La2NP (No. 166) was studied in DFT-r2SCAN (remark: doubtful), where its density of states within about 0.2 eV of the Fermi level equals 0.048 states/eV per atom.
GeSb2Se4 (No. 166) was studied in DFT-PBEsol (remark: doubtful), where its density of states within about 0.2 eV of the Fermi level equals 0.292 states/eV per atom.
Within DFT-PBEsol, CuAl3 (No. 12) (-1.2% strain applied along the [100] axis) is found to have a density of states within about 0.2 eV of the Fermi level of 0.340 states/eV per atom, an energy relative to the unstrained cell of 0.598 meV/atom and a uniaxial stress, positive in tension of -1.024 GPa.
Within DFT-r2SCAN, Mn6AuAlC2 (No. 123) is found to have a density of states within about 0.2 eV of the Fermi level of 0.439 states/eV per atom, a spin polarisation near the Fermi level of -17.39 % and a largest spin moment on one atom of 3.132 μB.
Within DFT-r2SCAN, Co2NiCu (No. 25) (-2.4% biaxial strain parallel to (001)) is found to have a density of states within about 0.2 eV of the Fermi level of 0.847 states/eV per atom, a mean Fermi velocity of 3.174 10⁵ m/s, a spin polarisation near the Fermi level of -67.69 %, a largest spin moment on one atom of 1.897 μB, an energy relative to the unstrained cell of 14.26 meV/atom and a mean in-plane stress, positive in tension of -8.921 GPa.
RuPbGeTaO6 (No. 216) was studied in LAK, where its density of states within about 0.2 eV of the Fermi level equals 0.291 states/eV per atom, its spin polarisation near the Fermi level equals -97.98 % and its largest spin moment on one atom equals 0.824 μB.
Within DFT-PBE, HfTi2N3 (No. 139) is found to have a density of states within about 0.2 eV of the Fermi level of 0.364 states/eV per atom.
TaReS2Se2 (No. 156) was studied in r2SCAN+rVV10, where its density of states within about 0.2 eV of the Fermi level equals 0.665 states/eV per atom.
Within DFT-PBEsol, V4CN3 (Pm-3m) (-2.4% uniaxial strain along [001]) is found to have a density of states within about 0.2 eV of the Fermi level of 0.705 states/eV per atom and a uniaxial stress, positive in tension of -19.03 GPa.
Ta2AsP (No. 44) (-0.75% biaxial strain parallel to (001)) was studied in DFT-PBE, where its density of states within about 0.2 eV of the Fermi level equals 0.136 states/eV per atom, its energy relative to the unstrained cell equals 2.123 meV/atom and its mean in-plane stress, positive in tension equals -2.698 GPa.
Within DFT-PBE, epsilon-TiH2 is found to have a density of states within about 0.2 eV of the Fermi level of 0.419 states/eV per atom, a shear modulus (Hill average) of 21.51 GPa, a Young's modulus (Hill average) of 61.38 GPa, an elastic constant C11 of 212.9 GPa, an elastic constant C12 of 106.4 GPa and an elastic constant C13 of 118.7 GPa.
Zr2Ti3N5 (No. 139) (-1.5% biaxial strain parallel to (001)) was studied in RPBE, where its density of states within about 0.2 eV of the Fermi level equals 0.422 states/eV per atom, its energy relative to the unstrained cell equals 9.666 meV/atom and its mean in-plane stress, positive in tension equals -9.530 GPa.
Within rev-vdW-DF2, Li2AuSn (No. 216) (+1.2% biaxial strain parallel to (111)) is found to have a density of states within about 0.2 eV of the Fermi level of 0.261 states/eV per atom, a mean Fermi velocity of 10.35 10⁵ m/s, an energy relative to the unstrained cell of 2.108 meV/atom and a mean in-plane stress, positive in tension of 1.557 GPa.
Within DFT (LDA), alpha-SnO (-1% biaxial strain parallel to (001)) is found to have a density of states within about 0.2 eV of the Fermi level of 0.081 states/eV per atom, an energy relative to the unstrained cell of 2.181 meV/atom and a mean in-plane stress, positive in tension of -1.951 GPa.
Ni2MnGa (No. 225) was studied in DFT-PBE, where its density of states within about 0.2 eV of the Fermi level equals 0.690 states/eV per atom, its mean Fermi velocity equals 4.289 10⁵ m/s, its spin polarisation near the Fermi level equals -33.96 % and its largest spin moment on one atom equals 3.414 μB. Experimentally, it has an ordered moment of 2.27 μB (for Mn, 230 K, Mn on Mn site).
fcc Ti was studied in DFT-PBE, where its density of states within about 0.2 eV of the Fermi level equals 1.724 states/eV per atom, its mean Fermi velocity equals 3.367 10⁵ m/s and its energy relative to the bcc structure equals -51.29 meV/atom.
rutile VO2 (No. 136) was studied in DFT-r2SCAN, where its density of states within about 0.2 eV of the Fermi level equals 0.436 states/eV per atom, its spin polarisation near the Fermi level equals 100 % and its largest spin moment on one atom equals 1.107 μB.
Pd was studied in DFT-PBEsol, where its density of states within about 0.2 eV of the Fermi level equals 2.259 states/eV per atom, its mean Fermi velocity equals 2.789 10⁵ m/s, its Drude plasma energy (mean over directions) equals 7.082 eV and its resistivity times mean free path, ρλ (mean over directions) equals 4.275 10⁻¹⁶ Ω m². In experiments on it, the plasma energy is 6.5 eV (crystalline, Drude range up to 0.16 eV, damping 0.16 eV, optical).
TaNb (No. 166) was studied in DFT-PBEsol, where its density of states within about 0.2 eV of the Fermi level equals 1.383 states/eV per atom and its mean Fermi velocity equals 4.673 10⁵ m/s.
Ag was studied in DFT-r2SCAN, where its density of states within about 0.2 eV of the Fermi level equals 0.258 states/eV per atom, its mean Fermi velocity equals 14.71 10⁵ m/s, its shear modulus (Hill average) equals 29.91 GPa, its Young's modulus (Hill average) equals 81.89 GPa, its elastic constant C11 equals 125.4 GPa and its elastic constant C12 equals 93.65 GPa. As measured, it has a shear modulus of 28 GPa (single crystal), a Young's modulus of 76 GPa (fcc), a C11 of 124 GPa (single crystal, 300 K) and a C12 of 91.5 GPa (single crystal, 293 K, ultrasonic).
NiAuSn2 (P-3m1) (on the lattice of PtAuSn2) was studied in PW91, where its density of states within about 0.2 eV of the Fermi level equals 0.552 states/eV per atom and its mean Fermi velocity equals 6.385 10⁵ m/s.
Within DFT-PBE, RuNbO4 (No. 65) is found to have a density of states within about 0.2 eV of the Fermi level of 0.566 states/eV per atom, a spin polarisation near the Fermi level of -44.78 % and a largest spin moment on one atom of 0.624 μB.
WTi2VSi4 (No. 25) was studied in WC, where its density of states within about 0.2 eV of the Fermi level equals 0.514 states/eV per atom.
Sn6SbAs3 (No. 166) was studied in PBE+D3(BJ) (remark: doubtful: the k-mesh, or the interpolation on it, may be too coarse), where its density of states within about 0.2 eV of the Fermi level equals 0.275 states/eV per atom.
SrRuO3 (No. 140) was studied in LAK, where its density of states within about 0.2 eV of the Fermi level equals 0.263 states/eV per atom, its spin polarisation near the Fermi level equals -82.92 % and its largest spin moment on one atom equals 1.457 μB. Measurements on SrRuO3 (Pnma) find an ordered moment of 1.4 μB (for Ru, at a low temperature, by neutron diffraction, on a powder).
Within DFT-r2SCAN, HfZrWC (No. 187) (with the lattice vectors of HfTiWC) is found to have a density of states within about 0.2 eV of the Fermi level of 0.751 states/eV per atom.
Ag2AuSn (No. 156) was studied in SCAN (remark: doubtful), where its density of states within about 0.2 eV of the Fermi level equals 0.292 states/eV per atom.
Within DFT-r2SCAN, Pb2TiRuO6 (I4/m) is found to have a density of states within about 0.2 eV of the Fermi level of 0.242 states/eV per atom, a spin polarisation near the Fermi level of -100 % and a largest spin moment on one atom of 1.110 μB.
Au (Fm-3m) was studied in DFT-PBE, where its density of states within about 0.2 eV of the Fermi level equals 0.286 states/eV per atom, its mean Fermi velocity equals 13.61 10⁵ m/s, its shear modulus (Hill average) equals 23.78 GPa, its Young's modulus (Hill average) equals 67.55 GPa, its elastic constant C11 equals 156.0 GPa and its elastic constant C12 equals 133.9 GPa. Experimentally, it has a shear modulus of 27.5 GPa, a Young's modulus of 78 GPa (isotropic), a C11 of 186 GPa (fcc) and a C12 of 163 GPa (fcc, 298 K).
W3Re (No. 10) (+2% biaxial strain parallel to (001)) was studied in DFT-r2SCAN, where its density of states within about 0.2 eV of the Fermi level equals 0.650 states/eV per atom and its mean Fermi velocity equals 6.378 10⁵ m/s.
Within DFT-PBEsol, Sn2CGe (No. 31) (at 1 GPa) is found to have a density of states within about 0.2 eV of the Fermi level of 0.092 states/eV per atom.
Within DFT-PBE, Hf3CoPd2Ge3 (No. 38) ([010]–[100] shear strain: +1.5%) is found to have a density of states within about 0.2 eV of the Fermi level of 0.590 states/eV per atom, an energy relative to the unstrained cell of 1.043 meV/atom and a shear stress of 1.348 GPa.